First-principles data

compound & space group & case & method & remark & result & experiment \\
\hline
IrNiSi₄ & R3̄m, No. 166 & - & DFT-PBE & - & electronic density of states near the Fermi level (within about 0.2 eV) 0.228 states/eV per atom & - \\
Ta₂NbGe₃ & P3̄m1, No. 164 & - & WC & - & formation energy from the elements 0.01 eV atom⁻¹ & - \\
La₃AlO₆ & R3̄, No. 148 & at the lattice parameters of La₃ScO₆ & vdW-DF-cx & - & calculated direct band gap 3.786 eV & - \\
CoNiGeSi & P2₁, No. 4 & uniaxial strain ε = +1.2% along [100] & DFT-PBE & - & V/N 12.0 Å³/atom & - \\
columbite-type magnesium niobate & - & applied [100]–[010] shear of +2.25% & DFT-PBEsol & - & average distance from each atom to its closest neighbor 1.891 Å; minimum first-shell distance around O 1.805 Å; d_max from O to its first coordination shell 2.327 Å & - \\
δ-niobium nitride & - & - & DFT-PBE & doubtful & compression modulus 309 GPa & bulk modulus 348 GPa \\
ordered Al₀.₅Ga₀.₅CuO₂ & P3̄m1, No. 164 & - & mBJ & - & calculated VBM–CBM gap 1.71 eV & Al0.5Ga0.5CuO2 (alloy, R-3m): band gap 2.84 eV (optical absorption) \\
PdO & Fm-3m & - & DFT-PBEsol & - & electronic density of states near the Fermi level (within about 0.2 eV) 0.621 states/eV per atom; Fermi velocity averaged over the Fermi surface 6.607 10⁵ m/s; polycrystalline shear modulus in the Voigt-Reuss-Hill approximation 17.89 GPa; VRH Young's modulus 52.16 GPa; νH 0.458 & - \\
CdSb₄Te₇ & P3̄m1, No. 164 & - & r2SCAN+rVV10 & - & V/N 31.9 Å³/atom & - \\
hcp Tc & P63/mmc & - & DFT-r2SCAN & - & electronic density of states near the Fermi level (within about 0.2 eV) 0.997 states/eV per atom; Fermi velocity averaged over the Fermi surface 5.404 10⁵ m/s & - \\
InS & - & sheet & DFT-PBEsol & without LO-TO splitting & highest phonon wavenumber at q = 0 (without LO–TO splitting) 296 cm^-1 & - \\
HSnPO₃ & - & 2D sheet, uniaxial strain εyy = +1.5%, y in-plane and ⊥ shortest lattice vector & DFT-r2SCAN & - & hole conductivity effective mass (directional harmonic mean) 1.891 mₑ; elastic strain energy -0.110 meV/atom; in-plane uniaxial stress (+ tensile, − compressive) 0.150 N/m & - \\
HgBeS₂ & P6₃mc, No. 186 & - & PET-OMAD-S (machine-learned potential) & - & V/N 19.1 Å³/atom & - \\
CoNiCuAl3 & P4mm & - & DFT-PBEsol & - & formation energy from the elements -0.52 eV atom⁻¹ & - \\
Al2SeS & R3m & - & optB88-vdW & - & formation energy from the elements -1.04 eV atom⁻¹ & - \\
ScCu₂InO₄ & P3̄m1, No. 164 & - & SevenNet-l3i5 (machine-learned potential) & - & polycrystalline shear modulus in the Voigt-Reuss-Hill approximation 37.79 GPa; VRH Young's modulus 103.1 GPa; elastic constant C11 162.9 GPa; elastic constant C12 71.81 GPa; elastic constant C13 99.63 GPa; elastic constant C33 353.6 GPa & - \\
LaCu & Pnma & - & DFT-PBEsol & - & formation energy from the elements -0.14 eV atom⁻¹ & - \\
ordered CdS₀.₅Se₀.₅ & P6̄m2, No. 187 & +2.4% isotropic strain within the (0001) plane & DFT-r2SCAN & - & a 4.027 Å; c-axis length 6.447 Å; ρ 6.158 g/cm³; average distance from each atom to its closest neighbor 2.817 Å; minimum first-shell distance around Cd 2.804 Å; d_max from Cd to its first coordination shell 3.314 Å & - \\
ordered Hf₀.₅Zr₀.₅O₂ & I4₁/a, No. 88 & uniaxial strain ε = +0.8% along [001] & optB88-vdW & doubtful & hole conductivity effective mass (directional harmonic mean) 1.292 mₑ & - \\
rutile-type palladium(II) fluoride & P4₂/mnm, No. 136 & - & DFT-PBEsol & without LO-TO splitting & highest phonon wavenumber at q = 0 (without LO–TO splitting) 391 cm^-1 & - \\
NaLuZr₂O₆ & Fm3̄m, No. 225 & - & MACE-MPA-0 (machine-learned potential) & - & lowest optical phonon frequency at Γ (imaginary shown as negative) -329.1 cm^-1 & - \\
aluminum tantalate & C2/c, No. 15 & - & DFT-PBEsol & - & relative total energy (P4̄m2 phase taken as zero) -152.0 meV/atom & - \\
AlB2-type ZrB2 & P6/mmm & -1.2% biaxial strain in the (0001) plane & DFT-PBE & without LO-TO splitting & highest phonon wavenumber at q = 0 (without LO–TO splitting) 815 cm^-1 & - \\
KYTi2O6 & P4/mmm & - & MACE-MPA-0 (machine-learned potential) & - & elastic constant C44 89.02 GPa; νH 0.273; polycrystalline longitudinal elastic wave velocity vl 8.351 km s⁻¹; S-wave velocity of the polycrystalline material 4.670 km s⁻¹; elastic Debye temperature θD 679.0 K & - \\
Fe₃Ni₃O₈ & Imm2, No. 44 & uniaxial strain ε = -1.6% along [001] & DFT-PBEsol & doubtful & V/N 9.3 Å³/atom & - \\
ordered W₀.₅Mo₀.₅SeTe & P3m1, No. 156 & -1.5% isotropic strain within the (0001) plane & optB88-vdW & doubtful: the k-points may have missed a band edge, or a crossing of bands & electron effective mass 0.56 mₑ & - \\
SnMgO₂ & P4mm, No. 99 & - & DFT (LDA) & - & lowest optical phonon frequency at Γ (imaginary shown as negative) 202.3 cm^-1 & - \\
GeSi4C & Imm2 & - & r2SCAN+D3(BJ) & - & electronic density of states near the Fermi level (within about 0.2 eV) 0.046 states/eV per atom & - \\
Ba₃Ti₂SnO₉ & Cmmm, No. 65 & applied [010]–[100] shear of +3.38% & PBE+U & doubtful & electron effective mass 1.40 mₑ & - \\
ordered TiSi₀.₆₂₅Ge₀.₃₇₅ & C2/m, No. 12 & -3% isotropic strain within the (100) plane & DFT-PBE & - & d_max from Ti to its first coordination shell 3.187 Å; out-of-plane strain ε⊥ for the (100) orientation 4.002 % & - \\
ScGe₂SbTe₅ & P3m1, No. 156 & - & rev-vdW-DF2 & - & formation energy from the elements -0.41 eV atom⁻¹ & - \\
SnGe₂Se₃ & Immm, No. 71 & - & DFT-PBEsol & - & formation energy from the elements -0.30 eV atom⁻¹ & - \\